Computed values

K2Pb2PSb [P3m1]
functional: PW91
remark: doubtful: it includes the strain energy of another functional's geometry
enthalpy of formation: -0.30 eV atom⁻¹

trigonal Hf2TiO6 [P-3m1]
functional: r²SCAN
cell volume per atom: 10.3 Å³ per atom

tetragonal HfTiC2 [P4/mmm]
functional: PET-OMat-S (machine-learned potential)
wavenumber of the lowest-lying optical phonon at the Brillouin zone centre (negative if imaginary): 213.4 1/cm

tetragonal CrMoC [I-4m2], in the WMoC lattice
functional: PBEsol
nearest-neighbor distance averaged over all atoms: 1.973 Å
mean distance between the chromium site and the 3 closest atoms: 2.074 Å

TaWRh6 [P4/mmm]
functional: vdW-DF-cx
computed E_gap: 0.00 eV

SiGe5N8 [Pm], +1.2% biaxial strain in the (001) plane
functional: PBEsol
a-axis lattice constant: 8.103 Å
unit-cell edge length b: 3.104 Å
c-axis length: 7.986 Å
volumetric mass density: 4.826 g/cm3
nearest-neighbor distance averaged over all atoms: 1.823 Å
shortest Si–X distance (X in the first shell): 1.743 Å

trigonal NaCaLaI6 [P312]
functional: PBEsol
reciprocal of the direction-averaged inverse hole effective mass: 0.753 mₑ

B2NP [P3m1]
functional: PBEsol
a-axis lattice constant: 2.876 Å
c-axis length: 4.854 Å
volumetric mass density: 3.181 g/cm3
nearest-neighbor distance averaged over all atoms: 1.689 Å

orthorhombic TiMoSi4 [Amm2]
functional: rev-vdW-DF2
D(E) averaged from about 0.2 eV below to about 0.2 eV above EF: 0.582 states/eV per atom

tetragonal Sr2HfTiO6 [P4/m], under biaxial strain of +0.75% in the (001) plane
functional: MACE-MPA-0 (machine-learned potential)
cell volume per atom: 13.2 Å³ per atom

ZrPtSi [F-43m]
functional: PBE
a-axis lattice constant: 6.126 Å
volumetric mass density: 9.082 g/cm3
nearest-neighbor distance averaged over all atoms: 2.653 Å
shortest Si–X distance (X in the first shell): 2.653 Å
longest Si–X distance (X = first-shell neighbor): 2.653 Å

WC [P63mc]
functional: PBE
cell volume per atom: 12.8 Å³ per atom
experimental value: WC (P-6m2): volume = 10.38 Å³/atom (300 K, diffraction)

Si2GeO6 [C222]
functional: LDA
remark: doubtful
reciprocal of the direction-averaged inverse hole effective mass: 2.675 mₑ

MnPdPt2 [P4mm]
functional: MACE-MPA-0 (machine-learned potential)
second-order elastic constant C44: 90.91 GPa

monoclinic Li6NbAsO8 [P2], uniaxially strained by +2% along [010]
functional: vdW-DF-C09
me*: 1.32 mₑ

hexagonal CdHgTe2 [P-6m2], initial space group Amm2
functional: PBE
remark: doubtful
D(E) averaged from about 0.2 eV below to about 0.2 eV above EF: 0.228 states/eV per atom

monoclinic BiFeTa2O8 [Cm], uniaxially strained by +2% along [010]
functional: PBE+U
largest on-site spin moment: 4.224 μ_B

orthorhombic CaMgHfGe2 [Cmmm], under biaxial strain of -1% in the (001) plane
functional: r²SCAN
D(E) averaged from about 0.2 eV below to about 0.2 eV above EF: 0.222 states/eV per atom

tetragonal FeNiB2 [I-4m2], under biaxial strain of +1.2% in the (100) plane
functional: PBE
c-axis length: 14.90 Å
volumetric mass density: 6.956 g/cm3
nearest-neighbor distance averaged over all atoms: 1.969 Å
shortest B–X distance (X in the first shell): 1.796 Å
longest B–X distance (X = first-shell neighbor): 1.821 Å
lattice strain Δd/d0 of the (100) planes: -1.220 %

ScPb2TaO6 [Amm2], +2% biaxial strain in the (001) plane
functional: PBE
longest Pb–X distance (X = first-shell neighbor): 2.489 Å
lattice strain Δd/d0 of the (001) planes: -1.397 %

TiSnF8, 2D slab, in-plane strain: -1%, biaxial
functional: PBE
nearest-neighbor distance averaged over all atoms: 1.881 Å
vertical distance between the top and bottom atoms: 3.798 Å
shortest F–X distance (X in the first shell): 1.783 Å
longest F–X distance (X = first-shell neighbor): 2.065 Å

NaYBi6 [P4/mmm], -3% biaxial strain in the (001) plane, other dimensions held
functional: revPBE
remark: doubtful: it relaxed to a cell whose proportions differ from the given one's by over 8%
D(E) averaged from about 0.2 eV below to about 0.2 eV above EF: 0.472 states/eV per atom
E_strained − E_unstrained: 17.59 meV atom⁻¹
average in-plane stress (σxx + σyy)/2 (tensile > 0): -3.123 GPa

L10 CoPt [P4/mmm], spins alternating (110) planes
functional: PBEsol
D(E) averaged from about 0.4 eV below to about 0.4 eV above EF: 2.088 states/eV per atom
largest on-site spin moment: 1.437 μ_B
experimental value: CoPt (P4/mmm): ordered moment = 1.7 μB (for Co, on a powder)

h-boron nitride, +2.4% equibiaxial strain in (0001), other strain components zero
functional: LDA (VWN)
remark: doubtful
reciprocal of the direction-averaged inverse hole effective mass: 0.902 mₑ